Computed values

compound & space group & method & calculated energy gap [eV] & experiment \\
\hline
Li2PbGeS4 & I-42m & hybrid DFT (HSE06) & 3.05 & band gap 2.41 eV \\